First-principles data

r2SCAN gives tetragonal AlCuSe₂ in P4̄2c a calculated VBM–CBM gap of 1.3 eV. Experimentally, AlCuSe2 (chalcopyrite, I-42d) has a band gap of 2.71 eV.

DD-RSH-CAM with spin-orbit coupling gives orthorhombic W₆TlBr₉Cl₄ in Imm2 a calculated VBM–CBM gap of 3.5 eV.

HSE06 gives tetragonal WLi₄O₅ in I4 a calculated Eg^dir of 4.91 eV. Measurements on WLi4O5 (P-1) find an optical gap of 4.12 eV (powder, absorption onset in UV-Vis diffuse reflectance).

PBE gives NbMoN2 in P63/mmc a rigidity modulus of 228 GPa and a modulus of elasticity of 557 GPa.

r²SCANh predicts that tetragonal InNaTe₂ in I4/mcm has a calculated VBM–CBM gap of 1.5 eV.

HSE06 predicts that rhombohedral CuCs₅As₂ in R3̄m has a calculated VBM–CBM gap of 1.5 eV.

r2SCAN gives cubic Hg₂KCsF₆ in Fm3̄m a rigidity modulus of 17 GPa and a modulus of elasticity of 46 GPa.

r²SCAN+rVV10 gives Cr2VS3 in P63/mcm a largest local moment of 3.37 μB, a saturation magnetic polarisation Js of 0.00 T, an absolute value of the spin polarization at EF of 0.0 % and an energy of the lowest non-ferromagnetic order relative to the ferromagnetic state of -163 meV per magnetic atom.

r2SCAN predicts that monoclinic Cu₉O₈ in P2/m (remark: the magnetic order is undecided) has a largest local moment of 0.59 μB, a saturation magnetic polarisation Js of 0.00 T, an absolute value of the spin polarization at EF of 0.0 % and an energy of the lowest non-ferromagnetic order relative to the ferromagnetic state of -11.8 meV per magnetic atom.

HSE06 predicts that triclinic Nb₃Ra₂RbO₁₀ in P1 has a calculated VBM–CBM gap of 3.6 eV.

r2SCAN predicts that K2NiF4-type ZnK₂F₄ has an enthalpy of formation of -2.9 eV/atom.

r²SCAN+U gives Mn3Fe2GeO8 in R3m a mass per unit volume of 5.09 g/cc and an energy relative to the most stable decomposition products of 44 meV/atom.

PBE gives skutterudite RhAs₃ an enthalpy of formation of -0.4 eV/atom.

PBEsol gives V4Ru2N in Fd-3m an enthalpy of formation of -0.5 eV/atom.

r2SCAN predicts that tetragonal WBa₂O₅ in I4mm has a mass per unit volume of 6.00 g/cc, an energy relative to the most stable decomposition products of 121 meV/atom and an E_coh per atom of 6.11 eV/atom.

r2SCAN gives orthorhombic IrS₂ in Pnnm (remark: the magnetic order is undecided) a largest local moment of 0.18 μB, a saturation magnetic polarisation Js of 0.00 T, an absolute value of the spin polarization at EF of 0.0 % and an energy of the lowest non-ferromagnetic order relative to the ferromagnetic state of -3 meV per magnetic atom.

r2SCAN gives hexagonal Al₃Ni₂Ca in P6/mmm an atomic volume of 16 Å^3/atom.

r²SCAN+U gives triclinic MnCuO₃ in P1̄ a largest local moment of 2.60 μB and a saturation magnetic polarisation Js of 0.48 T.

r2SCAN predicts that hexagonal Al₃Pd₂U in P6/mmm has a mass per unit volume of 8.31 g/cc, an E_coh per atom of 4.79 eV/atom and a DOS(EF) of 0.43 per eV per atom.

PBE gives monoclinic LaBiB₂O₆ in Pc a mass per unit volume of 6.11 g/cc, an energy relative to the most stable decomposition products of 26 meV/atom and an E_coh per atom of 6.24 eV/atom.

r2SCAN gives GdUN2 in R-3m an atomic volume of 15 Å^3/atom.

r2SCAN gives orthorhombic Mn₆ZrGe₆ in Immm an enthalpy of formation of -0.3 eV/atom.

r2SCAN gives cubic Mg₂LuYb in Fm3̄m a calculated VBM–CBM gap of 0.0 eV.

r2SCAN gives orthorhombic Cu₂Ag₃F₇ in Cmmm an enthalpy of formation of -1.5 eV/atom.

HSE06 gives orthorhombic Au₄K₂S₃ in Pmmn a calculated Eg^dir of 2.36 eV.

r2SCAN gives cubic BiPbTi₆ in F4₁32 an enthalpy of formation of -0.2 eV/atom.

r²SCANh predicts that chalcopyrite MgSiN₂ in I4̄2d has a calculated VBM–CBM gap of 4.8 eV. Experiment gives MgSiN2 (wurtzite-type superstructure, orthorhombic, Pna21) a band gap of 5.6 eV (powder, X-ray absorption and emission spectroscopy).

r²SCAN+rVV10 predicts that monoclinic TaCsB₂O₆ in Cc has an atomic volume of 14 Å^3/atom. Experimentally, TaCsB2O6 (Pmn21) has a volume of 14.41 Å³/atom (diffraction).

r²SCAN+U predicts that orthorhombic MnCaO₂ in Pmmn has a largest local moment of 4.25 μB, a saturation magnetic polarisation Js of 0.00 T and an energy of the lowest non-ferromagnetic order relative to the ferromagnetic state of -22 meV per magnetic atom.

r2SCAN predicts that NaCdF3 in R3c has a calculated VBM–CBM gap of 4.2 eV.

r²SCAN+U gives rhombohedral RuFe₅Ni₂O₁₂ in R32 a mass per unit volume of 5.62 g/cc.

r²SCAN+rVV10 gives trigonal VGa₂Se₄ in P3̄m1 an enthalpy of formation of -0.8 eV/atom.